We ran r2SCAN meta-GGA on WZ aluminum arsenide (temperature: 300) and found that its κ<sub>L</sub> along the highest-κ direction at room temperature (r2SCAN, BTE) is 85.66 W/mK, its r2SCAN-BTE orientationally averaged lattice thermal conductivity at room temperature in the isotopically pure limit is 85.21 W/mK, its Γ<sub>4ph</sub>/Γ<sub>total</sub> of heat-carrying phonons at room temperature (r2SCAN, BTE) is 19.2 %, its κ-weighted median phonon MFP (r2SCAN, BTE, 300 K) is 335.7 nm, its κ<sub>L</sub> along a at room temperature (BTE, r2SCAN) is 85.66 W/mK and its r2SCAN lattice thermal conductivity κ<sub>L</sub> in the b direction at room temperature from the phonon Boltzmann equation is 85.66 W/mK. When AlAs (F-43m) is measured, the thermal conductivity is 91 W/(m K) (300 K, handbook value).